DFT results

| crystal | space group | case | method | remark | result | measured |
|---|---|---|---|---|---|---|
| HfNbAlC | P-3m1 | N substituting for C (next to 6 Nb), 1 in 8 | PBE | - | length of lattice vector a 3.190 angstrom; c 14.15 angstrom; average nearest-neighbor distance at the 6-coordinate dopant site 2.196 angstrom; lattice volume change on a per-atom basis -0.312 % | - |
| Ga3P2Sb | Imm2 | - | RPBE | - | computed band gap 0.33 eV | Ga3P2Sb (alloy, F-43m): band gap 1.7 eV (film, spectroscopic ellipsometry) |
| L12 ScAl3 | Pm-3m, no. 221 | (111) surface plane, slab thickness = 7.1 Å | WC | - | density of electronic states g(E) within roughly 0.2 eV on either side of the Fermi level 0.569 states/eV per atom | - |
| orthorhombic NiSi | Pnma, no. 62 | (001) surface plane, slab thickness = 8.4 Å | PBE | - | work function Φ 4.45 eV | NiSi (Pnma): work function 4.84 eV |
| Cs1 H4 O8 P2 Rb1 | Pm, no. 6 | - | r2SCAN+D4 | - | formation enthalpy -1.97 eV/atom | - |
| cuprite Cu2O | - | - | PBE | doubtful: it includes the strain energy of another functional's geometry | formation enthalpy -0.37 eV/atom | formation enthalpy -168.6 kJ/mol (cuprite, 298 K) |
| h-MgO | P63/mmc | - | MACE-MPA-0 (machine-learned potential) | - | volume per atom 11.2 Å³/atom | MgO (Fm-3m): volume 9.34 Å³/atom (diffraction) |
| O3 Sr1 Ti1 | P4/mbm, no. 127 | hydrogen substitutional on oxygen (H(O)) (site 2 of 2), substituted fraction x = 1/18 | vdW-DF-C09 | doubtful: it includes the strain energy of another functional's geometry | energy of substitution 4.47 eV | - |
| Al3 B5 N8 | Cm, no. 8 | - | r2SCAN | - | length of lattice vector a 9.677 angstrom; unit-cell edge length b 5.512 angstrom; c 4.827 angstrom; density 3.401 g cm⁻³; average nearest-neighbour interatomic distance 1.639 angstrom; ∠(a, c) of the conventional cell 110.5 degrees | - |
| Mo2 Si10 W3 | C2/m, no. 12 | (100) surface plane, slab thickness = 8.3 Å | PBEsol | - | specific surface energy 2.67 J m-2 | - |
| wurtzite AlN | - | (10-10) surface plane, slab thickness = 13.5 Å | r2SCAN | - | computed band gap 3.23 eV | bulk AlN (2H, P63mc): band gap 6.2 eV (300 K) |
| Al1 B2 In1 N4 | Cm, no. 8 | - | r2SCAN | - | directionally averaged hole effective mass (harmonic mean) 0.974 m₀ | - |
| Ba2Mg | I4/mcm | - | PBEsol | without LO-TO splitting | maximum zone-center phonon frequency (no LO-TO splitting) 168 cm-1 | - |
| VC | - | (001) film, about 8 Å thick | PBEsol | - | work function Φ 4.27 eV | - |
| body-centered cubic Mo | - | (110) surface plane, slab thickness = 4.4 Å | r2SCAN | - | work function Φ 4.40 eV | work function 4.95 eV ((110) face) |
| Hf2 S1 | P63/mmc, no. 194 | neutral sulfur interstitial (S(i)), cell size N_atoms = 24 | PBE | - | max. displacement of host atoms 0.154 angstrom | - |
| TiNb5W2C4 | Pm | - | PBEsol | - | density of electronic states g(E) within roughly 0.4 eV on either side of the Fermi level 0.431 states/eV per atom | - |
| Na3AgC2O6 | P-6m2 | - | MACE-MPA-0+D3(BJ) (machine-learned potential) | - | volume per atom 12.6 Å³/atom | - |
| Ge1 Sn1 | P63/mmc, no. 194 | (10-10) surface plane, slab thickness = 10.1 Å | LDA | - | average nearest-neighbour interatomic distance 2.768 angstrom; z_max − z_min of the slab's atomic positions 7.250 angstrom; shortest interatomic distance 2.680 angstrom | - |
| Al1 N5 Sc4 | C2/m, no. 12 | - | SCAN | doubtful: it includes the strain energy of another functional's geometry | formation enthalpy -2.01 eV/atom | - |
| Nb1 S2 Se2 Sn1 | Cm, no. 8 | nanosheet, number of layers: 1 | PW91 | - | density of electronic states g(E) within roughly 0.2 eV on either side of the Fermi level 0.436 states/eV per atom | - |
| Pt2 Se6 Sn1 | C2/m, no. 12 | nanosheet, 2 layers thick | PBE+D3(BJ) | - | energy of cleavage 0.48 J m-2 | - |
| Br6 Ni1 Sn1 | R3, no. 146 | nanosheet, number of layers: 1 | PW91 | - | computed band gap 1.30 eV | - |
| Si4 Ti1 Zr1 | F222, no. 22 | neutral boron in an interstitial position (B(i)), cell size N_atoms = 36 | r2SCAN | - | density of electronic states g(E) within roughly 0.4 eV on either side of the Fermi level 0.266 states/eV per atom | - |